{"formula": "monoclinic NbTa₂CN₂", "sg": "Pm", "case": "(100) in-plane biaxial strain of +3%, no out-of-plane cell relaxation", "xc": "RPBE", "D(E) averaged from about 0.2 eV below to about 0.2 eV above EF [states/eV per atom]": 0.239}
{"formula": "tetragonal ZrHfSr₂O₆", "sg": "I4/m", "xc": "PBE", "atomic volume [Å³ per atom]": 14.1}
{"formula": "rhombohedral SnSi₄C₅", "sg": "R3m", "xc": "PET-OMat-S (machine-learned potential)", "remark": "without LO-TO splitting", "highest-frequency Γ mode without LO–TO splitting [cm-1]": 906}
{"formula": "Al2SeS", "case": "sheet", "xc": "LDA", "lowest zone-center optical phonon frequency (negative if imaginary) [cm-1]": 70.23}
{"formula": "rhombohedral Co₈WTi₃", "sg": "R3m", "xc": "EAM (force field)", "Hill shear modulus [GPa]": 71.50, "polycrystalline Young's modulus (Hill) [GPa]": 188.8, "elastic stiffness coefficient c11 [GPa]": 278.1, "elastic stiffness coefficient c12 [GPa]": 128.4, "elastic stiffness coefficient c13 [GPa]": 118.9, "elastic stiffness coefficient c33 [GPa]": 286.2}
{"formula": "orthorhombic aluminum antimonide", "sg": "Cmcm", "xc": "PBE", "atomic volume [Å³ per atom]": 23.7, "expt.": "AlSb (F-43m): volume = 28.86 Å³/atom (diffraction)"}
{"formula": "MgZnGeO4", "sg": "I212121", "case": "-1.2% uniaxial strain along [010]", "xc": "rigid-ion Morse (force field)", "ΔE vs. the undeformed cell [meV atom⁻¹]": 0.212, "uniaxial stress (+ tensile, − compressive) [GPa]": -0.473}
{"formula": "indium arsenide", "xc": "PBE+D3", "atomic volume [Å³ per atom]": 28.7, "expt.": "volume = 27.79 Å³/atom (diffraction)"}
{"formula": "tetragonal MnMgTe₂", "sg": "P-4m2", "case": "uniaxial ε_[001] = +2.4%, ε⊥ = 0", "xc": "LDA", "highest spin magnetic moment among all atomic sites [μB]": 4.012}
{"formula": "hexagonal zinc telluride", "sg": "P6₃mc", "xc": "LAK", "remark": "doubtful: it includes the strain energy of another functional's geometry", "formation enthalpy [eV/atom]": -0.58, "expt.": "ZnTe (F-43m): formation enthalpy = -30 kcal/mol (298 K)"}
{"formula": "InGaScAlO6", "sg": "R3", "case": "+1% uniaxial strain along [0001]", "xc": "LDA", "electron effective mass [m_e]": 0.35}
{"formula": "rhombohedral TiBi₂ScO₆", "sg": "R3", "xc": "PBEsol", "computed band gap Eg [eV]": 0.00}
{"formula": "SrZnH2F2", "sg": "Cmmm", "xc": "PBEsol", "formation enthalpy [eV/atom]": -1.51}
{"formula": "KSbO3", "sg": "Pnma", "xc": "PET-OMAD-S (machine-learned potential)", "remark": "doubtful", "relative total energy (R-3 phase taken as zero) [meV atom⁻¹]": 116.0}
{"formula": "tetragonal AlGa₃Sb₂As₂", "sg": "P-4m2", "xc": "r2SCAN", "hole effective mass (harmonic mean over directions) [m_e]": 0.119}
{"formula": "hexagonal LiKSe₂", "sg": "P6₃/mmc", "xc": "PBEsol", "atomic volume [Å³ per atom]": 26.9}
{"formula": "trirutile-type lithium hexafluorotitanate", "case": "-4.5% biaxial strain parallel to (001)", "xc": "PBEsol", "average in-plane normal stress (+ tensile, − compressive) [GPa]": -6.354}
{"formula": "cubic VSrO₃", "xc": "r2SCAN", "D(E) averaged from about 0.2 eV below to about 0.2 eV above EF [states/eV per atom]": 0.289, "spin polarization near EF [%]": 96.59, "highest spin magnetic moment among all atomic sites [μB]": 1.021}
{"formula": "AlZr₂N MAX phase", "case": "+1% biaxial strain parallel to (0001)", "xc": "PBE", "cell parameter a [Å]": 3.286, "c [Å]": 14.31, "ρ [g/cm3]": 5.545, "mean nearest-neighbour (NN) spacing [Å]": 2.458, "min. N–1NN distance [Å]": 2.280, "maximum first-shell bond length around nitrogen [Å]": 2.280}
{"formula": "NaLiCu2Se2", "sg": "P4mm", "case": "-1.5% uniaxial strain along [001]", "xc": "PBEsol", "computed minimum direct energy gap [eV]": 0.331}
{"formula": "orthorhombic Ga₄P₃Sb", "sg": "Amm2", "xc": "MACE-MPA-0 (machine-learned potential)", "atomic volume [Å³ per atom]": 22.9}
{"formula": "orthorhombic PdIrSi₂", "sg": "Pmn2₁", "xc": "PBE", "ρ [g/cm3]": 9.991, "mean nearest-neighbour (NN) spacing [Å]": 2.412, "cell parameter a [Å]": 3.529, "length of lattice vector b [Å]": 5.480, "c [Å]": 6.099, "mean distance between the iridium site and the 10 closest atoms [Å]": 2.657}
{"formula": "tetragonal Al₄Ba", "sg": "I4/mmm", "case": "uniaxial strain ε = -0.75% along [001]", "xc": "revPBE+SOC", "D(E) averaged from about 0.2 eV below to about 0.2 eV above EF [states/eV per atom]": 0.289}
{"formula": "tetragonal TaAlS₄", "sg": "I4₁md", "xc": "r2SCAN", "computed band gap Eg [eV]": 0.00}
{"formula": "rhombohedral sodium indate", "sg": "R-3m", "case": "uniaxial strain ε = +2% along [11-20]", "xc": "PBEsol", "ΔE vs. the undeformed cell [meV atom⁻¹]": 2.681, "uniaxial stress (+ tensile, − compressive) [GPa]": 3.582}
{"formula": "PbO", "case": "sheet", "xc": "HSE06", "ionization potential [eV]": 5.36}
{"formula": "tetragonal Co₂NBr", "sg": "P-4m2", "xc": "r2SCAN", "remark": "doubtful", "D(E) averaged from about 0.2 eV below to about 0.2 eV above EF [states/eV per atom]": 0.542}
{"formula": "monoclinic VTiSi₄", "sg": "P2/c", "case": "uniaxial strain ε = -2% along [100]", "xc": "CHGNet 0.3.0 (machine-learned potential)", "atomic volume [Å³ per atom]": 13.4}
{"formula": "orthorhombic TaAgCs₂S₄", "sg": "Fddd", "case": "uniaxial strain ε = +3% along [001]", "xc": "PBEsol", "atomic volume [Å³ per atom]": 32.1, "expt.": "unstrained TaAgCs2S4 (Fddd): volume = 32.40 Å³/atom (diffraction)"}
{"formula": "GeSi5N8", "sg": "Pm", "case": "-1.5% biaxial strain in the (001) plane", "xc": "GFN1-xTB (tight binding)", "computed minimum direct energy gap [eV]": 4.190}
{"formula": "trigonal Al₃Ga₂YN₆", "sg": "P3m1", "case": "+2% biaxial strain parallel to (11-20)", "xc": "PBE", "electron effective mass [m_e]": 0.22}
{"formula": "monoclinic VNbO₅", "sg": "Cc", "case": "uniaxial strain ε = +4.5% along [001]", "xc": "PBE", "ΔE vs. the undeformed cell [meV atom⁻¹]": 6.679, "uniaxial stress (+ tensile, − compressive) [GPa]": 4.038}